First-principles data

tetragonal Cr₂Ge₂Th in I4/mmm, No. 139; r2SCAN; maximum sphere-projected spin moment: 3.17 μB
cubic AlCrFe₂ in Fm3̄m, No. 225; r2SCAN; maximum sphere-projected spin moment: 2.40 μB
monoclinic Au₂TiZn₃ in C2/m, No. 12; r2SCAN; maximum sphere-projected spin moment: 0.77 μB
TlBa2FeO5 in Cmc21; r2SCAN+U; maximum sphere-projected spin moment: 3.69 μB; stabilization energy of the best altermagnetic state over the best competing magnetic state: -78 meV per magnetic atom
CdCoSnO4 in Imma; r2SCAN+U; maximum sphere-projected spin moment: 2.62 μB; stabilization energy of the best altermagnetic state over the best competing magnetic state: -3.5 meV per magnetic atom
monoclinic Cs₂Fe₂K₄O₅ in C2/m, No. 12; r2SCAN+U; maximum sphere-projected spin moment: 3.20 μB
monoclinic Cu₂F₆Pd in C2/c, No. 15; r2SCAN+U; maximum sphere-projected spin moment: 0.77 μB; stabilization energy of the best altermagnetic state over the best competing magnetic state: -3.9 meV per magnetic atom
orthorhombic Br₂ITi in Amm2, No. 38; r2SCAN+U+rVV10; maximum sphere-projected spin moment: 0.82 μB; stabilization energy of the best altermagnetic state over the best competing magnetic state: -0.5 meV per magnetic atom
monoclinic Ba₂F₈Ir in C2/m, No. 12; r2SCAN; maximum sphere-projected spin moment: 0.50 μB
trigonal F₉K₃Mn₂Zn in P3̄m1, No. 164; r2SCAN+U; maximum sphere-projected spin moment: 4.23 μB
double perovskite La₂NiO₆Ti; r2SCAN+U; maximum sphere-projected spin moment: 1.69 μB; stabilization energy of the best altermagnetic state over the best competing magnetic state: -5.6 meV per magnetic atom [measured: ordered moment = 2.05 μB (for Ni, 1.5 K, neutron powder diffraction)]
MgAlTiS4 in Imma; r2SCAN; maximum sphere-projected spin moment: 0.77 μB; mean spin-splitting energy over the uppermost 1 eV of the occupied bands: 0.003 eV; mean spin-splitting energy over the first 1 eV of the unoccupied bands: 0.063 eV; stabilization energy of the best altermagnetic state over the best competing magnetic state: 1.4 meV per magnetic atom
YMg5 in P4/mmm; r2SCAN; maximum sphere-projected spin moment: 0.26 μB
orthorhombic Cs₂LiMnO₄ in Cmc2₁, No. 36; r2SCAN+U; maximum sphere-projected spin moment: 1.54 μB; mean spin-splitting energy over the uppermost 1 eV of the occupied bands: 0.001 eV; mean spin-splitting energy over the first 1 eV of the unoccupied bands: 0.003 eV; stabilization energy of the best altermagnetic state over the best competing magnetic state: 0.0 meV per magnetic atom
spinel CuFeRh₄S₈ in F4̄3m, No. 216; r2SCAN; maximum sphere-projected spin moment: 3.37 μB
orthorhombic CoMg₂P₂Ru in Ibam, No. 72; r2SCAN; maximum sphere-projected spin moment: 0.65 μB
tetragonal AsB₂Cr₅ in I4/mcm, No. 140; r2SCAN; maximum sphere-projected spin moment: 1.83 μB; stabilization energy of the best altermagnetic state over the best competing magnetic state: -61 meV per magnetic atom
orthorhombic CoIr₅Mo₂ in Amm2, No. 38; r2SCAN; maximum sphere-projected spin moment: 1.71 μB
monoclinic FeMnNiS₃ in P2₁/m, No. 11; r2SCAN+rVV10; maximum sphere-projected spin moment: 3.73 μB
rhombohedral BiFeO₃ (bismuth ferrite) in R3̄, No. 148; r2SCAN+U; maximum sphere-projected spin moment: 4.01 μB [measured: BiFeO3 (R3c): ordered moment = 3.8 μB (for Fe, approximate)]
orthorhombic CoRuSc in Imma, No. 74; r2SCAN; maximum sphere-projected spin moment: 1.58 μB; mean spin-splitting energy over the uppermost 1 eV of the occupied bands: 0.246 eV; mean spin-splitting energy over the first 1 eV of the unoccupied bands: 0.16 eV; largest transport spin polarization: 82 %; stabilization energy of the best altermagnetic state over the best competing magnetic state: 3.6 meV per magnetic atom
tetragonal B₂Mn₅SiW₂ in P4/mbm, No. 127; r2SCAN; maximum sphere-projected spin moment: 1.16 μB; stabilization energy of the best altermagnetic state over the best competing magnetic state: -37 meV per magnetic atom
LaCeO2Br2 in P4mm; r2SCAN+rVV10; maximum sphere-projected spin moment: 0.94 μB
orthorhombic Cr₂NiPd₆ in Fmmm, No. 69; r2SCAN; maximum sphere-projected spin moment: 3.02 μB